First-principles data

| formula | symmetry | system | observed | theory | remark | result |
|---|---|---|---|---|---|---|
| rock-salt ScN | Fm-3m | - | a = 4.501 Å (rock-salt, relaxed), density 4.21 g/cm³ (cubic, theoretical (fully dense) density) | GGA-PBEsol | - | lattice constant a 4.465 Å; density 4.400 g/cm³; mean distance to the nearest neighbour 2.232 Å |
| PbZnS2 | P3m1 | - | - | HSE06@PBE | - | theoretical band gap 1.51 eV |
| Au₃Ni | Pm3̄m | lattice parameters set to Pt₃Ni values | - | GGA-PBE | doubtful | density of states within about 0.2 eV of the Fermi level 0.517 states/eV per atom |
| ordered LaCl₁.₅I₁.₅ | Amm2 | - | - | PBE+D3(BJ) | - | formation energy -2.20 eV per atom |
| ordered In₀.₇₅Al₀.₂₅P₀.₇₅Sb₀.₂₅ | Amm2 | - | - | DFT-LDA | - | lowest optical phonon at the zone centre (negative if imaginary) 47.29 cm⁻¹ |
| CaZrSb₂ | R3̄m | lattice parameters set to CaZrBi₂ values | - | GGA-PBE | - | density of states within about 0.2 eV of the Fermi level 0.257 states/eV per atom; mean Fermi velocity 5.325 10⁵ m/s |
| Pd | Fm-3m | at 3 GPa | - | PBE+SOC | - | density of states within about 0.2 eV of the Fermi level 2.085 states/eV per atom; mean Fermi velocity 2.865 10⁵ m/s |
| IrMn | P4/mmm | under uniaxial strain of -1.5% in the [110] direction | unstrained IrMn (P4/mmm): volume 13.53 Å³/atom (diffraction) | DFT-LDA | - | volume 12.1 Å³ per atom |
| face-centered cubic Nb | - | - | - | GFN1-xTB (tight binding) | doubtful: the cell is unstable against strain in DFT | elastic constant C11 31.86 GPa; elastic constant C12 114.8 GPa; elastic constant C44 -32.14 GPa |
| AuSn2Sb2 | Aea2 | +1% biaxial strain in the (001) plane | - | r²SCAN | doubtful: it relaxed to a cell whose proportions differ from the given one's by over 8% | density of states within about 0.2 eV of the Fermi level 0.411 states/eV per atom; mean in-plane stress, positive in tension 1.820 GPa |
| wurtzite AlAs | - | - | AlAs (F-43m): bulk modulus 74 GPa (X-ray diffraction in a diamond anvil cell) | PET-OMAD-S+D3(BJ) (machine-learned potential) | - | bulk modulus 70 GPa |
| baddeleyite-type TiO₂ | - | ε_biax = -1% in the (010) plane | unstrained TiO2 (P21/c): volume 8.68 Å³/atom (diffraction) | GGA-PBEsol | - | volume 9.5 Å³ per atom |
| Li₄AgF₅ | C2/m | - | - | GGA-PBE | - | mean electron effective mass 1.02 electron masses |
| TaCu₂Al | P4mm | - | - | GGA-PBEsol | - | formation energy -0.13 eV per atom |
| AgLiNb₂O₆ | R3 | lattice parameters set to NaLiNb₂O₆ values | - | optB88-vdW | doubtful | hole mass (harmonic mean over directions) 2.020 m_e |
| Be₃CdS₂Te₂ | R3m | lattice parameters set to Be₃ZnS₂Te₂ values | - | GGA-PBE | - | theoretical smallest direct gap 1.553 eV |
| Hf₂VN₃ | P2₁/m | FM | - | GGA-PBEsol | - | formation energy -1.68 eV per atom |
| PtS₂ | P3̄m1 | under uniaxial strain of -1.6% in the [11̄00] direction | - | PET-MAD-S 1.6+D3(BJ) (machine-learned potential) | doubtful: it relaxed to a cell whose proportions differ from the given one's by over 8% | lowest optical phonon at the zone centre (negative if imaginary) 302.5 cm⁻¹ |
| TaNbIr2 | P4/mmm | +0.8% biaxial strain in the (001) plane | - | GGA-PBE | - | theoretical band gap 0.00 eV |
| NiSi2 | Fm-3m | at 1.5 GPa | NiSi2 (Fm-3m) at ambient pressure: volume 13.17 Å³/atom (diffraction) | PET-MAD-S 1.6 (machine-learned potential) | - | volume 12.8 Å³ per atom |
| ZrSi5N8 | Pm | -1.6% biaxial strain in the (100) plane | - | GGA-PBE | - | volume 11.5 Å³ per atom |
| AlBNP | P6̄m2 | under uniaxial strain of -4.5% in the [112̄0] direction | - | PET-MAD-S 1.6+D3(BJ) (machine-learned potential) | - | energy relative to the unstrained cell 38.61 meV/atom; uniaxial stress, positive in tension -19.49 GPa |
| SrFeBO₄ | Ccc2 | - | - | PBE+U | - | formation energy -2.66 eV per atom |
| Mn₃PtF₈ | P4̄2m | - | - | GGA-PBE | - | net magnetic moment 0.25 μB per atom |
| Ba₂TiSnO₆ | P4/mmm | ε_biax = -1% in the (110) plane | - | DFT-LDA | - | mean in-plane stress, positive in tension -3.868 GPa |
| ThInTe | P4/nmm | - | - | r²SCAN | - | density of states within about 0.2 eV of the Fermi level 0.546 states/eV per atom; shear modulus (Hill average) 35.98 GPa; Young's modulus (Hill average) 92.28 GPa; elastic constant C11 110.5 GPa; elastic constant C12 72.43 GPa; elastic constant C13 47.70 GPa |
| NiAs-type PtSn | P6₃/mmc | under uniaxial strain of -1% in the [112̄0] direction | - | optB88-vdW | - | density of states within about 0.2 eV of the Fermi level 0.411 states/eV per atom; mean Fermi velocity 8.919 10⁵ m/s; energy relative to the unstrained cell 0.603 meV/atom; uniaxial stress, positive in tension -0.919 GPa |
| Ni₅CuAl₆ | Cmmm | shear strain of +3.6% between the [001] and [100] directions | - | GGA-PBEsol | - | density of states within about 0.4 eV of the Fermi level 0.344 states/eV per atom; energy relative to the unstrained cell 5.949 meV/atom; shear stress 4.421 GPa |
| half-Heusler NbFeSb | - | shear strain of +6.75% between the [001] and [110] directions | unstrained NbFeSb (F-43m): band gap 0.51 eV (at an unstated temperature, from high-temperature transport measurements) | GW (G0W0@PBE) | - | theoretical band gap 0.26 eV |
| Ga₂AlAs₃ | Imm2 | ε_biax = +2% in the (001) plane | - | GGA-PBEsol | - | volume 23.2 Å³ per atom |
| AgNaCl₂ | R3̄m | lattice parameters set to AgCuCl₂ values | - | GGA-PBEsol | - | theoretical smallest direct gap 2.938 eV |
| ZrSn₄S₁₀ | P3̄m1 | ε_biax = -1.6% in the (0001) plane | - | PET-OMat-S+D3(BJ) (machine-learned potential) | - | energy relative to the unstrained cell 6.093 meV/atom; mean in-plane stress, positive in tension -2.736 GPa |